crystal	space group	system	theory	result	experimental value
orthorhombic germanium monoselenide	-	sheet, 2 layers thick	HSE06@PBE	E_vac − E_VBM 4.80 eV	GeSe (orthorhombic (GeS-type, Pnma)): ionisation energy 5.47 eV (photoemission)
cuprite dicopper oxide (111)	-	slab thickness = 7.5 Å	rigid-ion Morse (force field)	surface formation energy 0.73 J/m^2	-
ZrNiGe2	Pmn21	(100) surface, 7.8 Å film	RPBE	mean density of states in a window of roughly ±0.2 eV centred on EF 0.460 states/eV per atom	-
low cristobalite (silicon dioxide)	-	-	LDA	cell volume per atom 12.6 Å3/atom	volume 14.27 Å³/atom (296 K, diffraction)
ZrTa2C3	P-3m1	Ti substituting for Ta, 1 in 8	PBE	mean density of states in a window of roughly ±0.4 eV centred on EF 0.280 states/eV per atom	-
HfZrN2	C2/m	-	PBE	cell length a 10.70 Å; unit-cell parameter b 3.226 Å; c 5.605 Å; theoretical density 10.39 g/cm3; mean nearest-neighbour (NN) spacing 2.265 Å; conventional-cell β 100.1 °	-
WMoO4	-	Ru substituting for Mo in a sheet, 1 in 6	PBEsol	E_vac − E_VBM 6.15 eV	-
Al2 I2 P2 Zn1	Fmm2	-	PET-MAD-S 1.6+D3(BJ) (machine-learned potential)	cell volume per atom 26.9 Å3/atom	-